Q: What does r2SCAN+D4 give for Li2Te7 [P-3m1, trigonal]?
A: The density is 5.70 g/cm³, the energy above competing phases is 115 meV/atom and the states at Fermi level is 0.02 per eV per atom.

Task: estimate the r2SCAN+rVV10 result for AcAt3(21-30) surface [P6_3/m, hexagonal] (remark: perhaps lowered by a distortion).
Answer: surface energy 0.19 J/m²

Task: estimate the r2SCAN+rVV10 result for YCd(OH)3Cl2(001) surface [P2_1/m, monoclinic].
Answer: semilocal ionisation energy 8.23 eV and semilocal electron affinity 6.47 eV

Task: estimate the DFT (PBEsol) result for the (001) surface of TaPd5Te [P4/mmm].
Answer: work function 4.64 eV

Q: What does r2SCAN meta-GGA give for Ge2Ir2O3 [P-1, triclinic]?
A: The volume is 14.2 Å³ per atom.

Q: What does HSEsol give for LiCaBiMoO6 [Pna21]?
A: The net magnetic moment is 0.00 μB per atom.

Q: What does HSE06 hybrid DFT give for Mg5InGa6Al3Te20 [C2, monoclinic]?
A: The calculated band gap is 2.26 eV.

Task: estimate the r2SCAN meta-GGA result for LuAg3Sc2S6(2-1-11) surface [P31m, trigonal].
Answer: surface energy 0.43 J/m²

Q: What does HSE06 hybrid DFT give for spinel cadmium aluminate?
A: The volume is 10.5 Å³ per atom.

Q: What does r2SCAN meta-GGA give for BaZnAlF7 [C2/c, monoclinic]?
A: The density is 4.77 g/cm³, the energy above competing phases is 12 meV/atom and the cohesive energy is 4.94 eV/atom.

Q: What does r2SCANh give for Na2MoO4 [Fd-3m]?
A: The net magnetic moment is 0.00 μB per atom.

Q: What does r2SCAN meta-GGA give for Ta2CN [P4/mmm, tetragonal]?
A: The surface energy of the lowest termination of the easiest face at the C-rich limit is 1.45 J/m² and the work function of the lowest termination of the easiest face at the C-rich limit is 3.00 eV.

Experimentally, NbTe2 (C2/m) has a density of 7.6 g/cm³.
Q: What does r2SCAN+rVV10 give for monoclinic niobium ditelluride?
A: The density is 7.23 g/cm³, the energy above competing phases is -52 meV/atom, the cohesive energy is 4.47 eV/atom and the states at Fermi level is 0.36 per eV per atom.

Task: estimate the r2SCAN meta-GGA result for a dilute Cu solute in Re3B4 [P-3m1].
Answer: heat of solution of Cu 2.34 eV, heat of solution of Cu at saturation 2.34 eV, change of volume by one atom of Cu -1.7 Å³ and excess of the heat at saturation over that from the element 0.00 eV

As measured, KAs (P212121) has a volume of 31.13 Å³/atom (293 K, diffraction).
Q: What does r2SCAN+rVV10 give for KAs [P2_12_12_1, orthorhombic]?
A: The volume is 30.5 Å³ per atom.

Task: estimate the HSE06 hybrid DFT result for GaCr(BO3)2 [R-3, rhombohedral].
Answer: calculated least direct gap 5.11 eV

Q: What does HSE06 hybrid DFT give for Ba2PI [R-3m]?
A: The net magnetic moment is 0.00 μB per atom.

Q: What does r2SCAN+rVV10 give for Hf2ReN5 [Pnnm]?
A: The formation energy is -1.07 eV per atom.

Q: What does r2SCAN+rVV10 give for CsTi9AlSn2Sb4 [P-6m2, hexagonal]?
A: The formation energy is -0.36 eV per atom.

Q: What does r2SCAN+rVV10 give for NaYSnO4 [Pnma]?
A: The density is 5.64 g/cm³, the energy above competing phases is 35 meV/atom and the cohesive energy is 5.57 eV/atom.

Q: What does r2SCAN meta-GGA give for Mg2Pt3Bi [P4/nmm, tetragonal]?
A: The net magnetic moment is 0.00 μB per atom.

Task: estimate the r2SCAN meta-GGA result for SrCe2O4 [Cmcm, orthorhombic].
Answer: density 6.15 g/cm³, energy above competing phases 44 meV/atom and cohesive energy 6.43 eV/atom

Task: estimate the r2SCAN meta-GGA result for BaYPt2 [Pmmn, orthorhombic].
Answer: formation energy -1.06 eV per atom

Task: estimate the HSE06 hybrid DFT result for Si19C20 [P31m].
Answer: calculated band gap 2.60 eV